Computed values

ZnMoO4 [I41/a] (at 12 GPa) was studied in PET-OMat-S (machine-learned potential) (remark: without LO-TO splitting), where its maximum zone-center phonon frequency (no LO-TO splitting) equals 799 1/cm. In experiments on ZnMoO4 (P2/c) at ambient pressure, the highest zone-centre phonon is 878 cm⁻¹ (powder, FT-Raman).